Simulation summary

Task: estimate the EAM (force field) result for Ni2Pt2CoFe3 (Pmmm, #47) (+0.75% axial strain in the [100] direction).
Answer: strain-induced change in total energy 0.149 meV per atom and uniaxial tensile stress (negative in compression) 0.539 GPa

Task: estimate the DFT-HSE06 result for GaPtIrFe (F-43m, #216).
Answer: density of states within about 0.2 eV of the Fermi energy 0.497 states/eV per atom, DOS spin polarization near EF -42.19 % and maximum atom-resolved spin moment 3.610 μB

Task: estimate the r2SCAN+SOC result for Hf3C2 (P-3m1).
Answer: mean atomic volume 14.8 Å³/atom

Q: What does rev-vdW-DF2 give for AlTe (C2/m, #12) (remark: doubtful)?
A: The electron effective mass is 0.43 m_0.

Task: estimate the DFT-PBEsol result for CrCaF6 (R-3m, #166).
Answer: formation energy from the elements -2.97 eV atom⁻¹

Task: estimate the PET-OMAD-S (machine-learned potential) result for SnSc4GeSe2 (P2/m, #10).
Answer: bulk modulus 75 GPa

Task: estimate the DFT-PBEsol result for NpMn2Si2 (I4/mmm).
Answer: density of states within about 0.2 eV of the Fermi energy 1.750 states/eV per atom, DOS spin polarization near EF 72.84 % and maximum atom-resolved spin moment 3.123 μB

Q: What does DFT-HSE06 give for Li2HPS4 (P1, #1) (ε = -3% along [100], all other strain components zero)?
A: The computed lowest direct band-gap energy E_dir is 3.798 eV, the strain-induced change in total energy is 2.429 meV per atom and the uniaxial tensile stress (negative in compression) is -1.229 GPa.

Q: What does optB86b-vdW give for Mo3Se4 (R-3m, #166) (remark: not the ground state; doubtful: it includes the strain energy of another functional's geometry)?
A: The formation energy from the elements is 0.20 eV atom⁻¹.

Q: What does PET-OMat-S (machine-learned potential) give for CrPbF6 (R-3, #148) (remark: without LO-TO splitting)?
A: The highest phonon wavenumber at q = 0 (without LO–TO splitting) is 594 cm⁻¹.

Q: What does optPBE-vdW give for BeMgGe2As4 (I-42m)?
A: The computed Eg is 0.00 eV.

Task: estimate the DFT-PBEsol result for MnCs2Cl5Br (I4mm, #107) (120° spiral spin structure).
Answer: mean nearest-neighbor separation 2.579 Å

Task: estimate the DFT-r2SCAN result for CuPbSiP3 (Cm).
Answer: formation energy from the elements -0.02 eV atom⁻¹

Task: estimate the HSE06+D3(BJ) result for HfSe3 (P21/m).
Answer: computed lowest direct band-gap energy E_dir 1.362 eV

Task: estimate the DFT-PBEsol result for chalcopyrite GaCuTe2 (+1% axial strain in the [110] direction).
Answer: mean atomic volume 26.9 Å³/atom

Task: estimate the rev-vdW-DF2 result for beta-SnSe (+2% axial strain in the [001] direction) (remark: doubtful: the gap is so narrow that the bands may be inverted).
Answer: directional harmonic mean hole mass ⟨1/mh*⟩⁻¹ 0.080 m_0
Experimentally, unstrained SnSe (orthorhombic, distorted NaCl, Pnma) has a hole mass of 0.15 m_e.

Q: What does rVV10 give for ordered MnTe0.375Se0.625 (Cm, #8) (remark: not the ground state)?
A: The density is 5.669 g/cm³, the mean nearest-neighbor separation is 2.453 Å, the cell parameter a is 13.53 Å, the b-axis length is 7.837 Å, the lattice parameter c is 8.103 Å and the lattice angle β of the conventional cell is 123.9 deg.

Q: What does DFT-HSE06 give for InY2C (P63/mmc, #194)?
A: The density of states within about 0.2 eV of the Fermi energy is 0.464 states/eV per atom, the arithmetic mean of the Voigt and Reuss shear moduli is 48.96 GPa, the E_VRH is 120.0 GPa, the C11 is 152.3 GPa, the C12 is 46.20 GPa and the C13 is 24.11 GPa.

Q: What does DFT-PBEsol give for GaCrF6 (P3, #143)?
A: The magnetization M is 0.38 Bohr magnetons per atom.

Q: What does rVV10 give for C3H3BrN2S3 (P21/m, #11) ((001) in-plane biaxial strain of -1.5%)?
A: The computed lowest direct band-gap energy E_dir is 1.419 eV.

Task: estimate the DFT-r2SCAN result for Ir5Ni2 (I4/mmm) (at 2 GPa).
Answer: density of states within about 0.2 eV of the Fermi energy 1.046 states/eV per atom

Task: estimate the r2SCAN+D3(BJ) result for GeH3BCl5NSi (P21/m, #11) (under an applied pressure of 1 GPa).
Answer: electron effective mass 2.32 m_0

Q: What does MACE-MPA-0 (machine-learned potential) give for MgLuCu2 (P4/mmm)?
A: The Debye temperature from elastic constants is 276.7 K.

Q: What does DFT-HSE06 give for PbTl2Br4 (C2/m, #12)?
A: The computed lowest direct band-gap energy E_dir is 2.978 eV.

Task: estimate the DFT-HSE06 result for AlMg3Pt4 (I4/mmm, #139).
Answer: mean atomic volume 15.1 Å³/atom

Task: estimate the DFT-r2SCAN result for BeMgGe2P4 (I-4, #82) (remark: doubtful).
Answer: electron effective mass 0.51 m_0

Task: estimate the rVV10 result for CrBr2 (C2/m, #12).
Answer: density 4.374 g/cm³, mean nearest-neighbor separation 2.552 Å, cell parameter a 7.130 Å, b-axis length 3.663 Å, lattice parameter c 6.187 Å and lattice angle β of the conventional cell 95.61 deg
When it is measured, the density is 4.36 g/cm³ (monoclinic) and a = 7.129, b = 3.642, c = 6.258 Å (monoclinic ribbon-chain layered, distorted CdI2-type, single crystal, 300 K, single-crystal XRD, on the paper's own axes).

Q: What does rev-vdW-DF2 give for cinnabar (HgS) (P3221, #154) ((11-20) in-plane biaxial strain of +1.5%) (remark: doubtful: two programs disagree under rev-vdW-DF2)?
A: The computed lowest direct band-gap energy E_dir is 1.386 eV.
In the lab, unstrained HgS (P3121) shows a band gap of 2.1 eV (red form).

Q: What does TM give for PtCo3Pd3Mn (P4mm, #99) (keeping the MnFe3Co3Pt lattice)?
A: The density of states within about 0.2 eV of the Fermi energy is 0.878 states/eV per atom, the DOS spin polarization near EF is -39.70 % and the maximum atom-resolved spin moment is 3.236 μB.

Q: What does DFT-PBEsol give for PdIrRaSe6 (P-6m2, #187)?
A: The mean atomic volume is 26.5 Å³/atom.

Q: What does DFT-r2SCAN give for GaAlIn2Zr4 (Cmmm, #65) ((001) in-plane biaxial strain of -2%)?
A: The longest Zr bond length in the first coordination shell is 3.152 Å and the out-of-plane strain ε⊥ for the (001) orientation is 1.548 %.

Q: What does DFT-PBEsol give for CoW5 (Cmmm, #65) (-0.75% axial strain in the [100] direction)?
A: The density of states within about 0.2 eV of the Fermi energy is 0.853 states/eV per atom, the DOS spin polarization near EF is -31.94 %, the maximum atom-resolved spin moment is 1.246 μB, the strain-induced change in total energy is 0.857 meV per atom and the uniaxial tensile stress (negative in compression) is -2.442 GPa.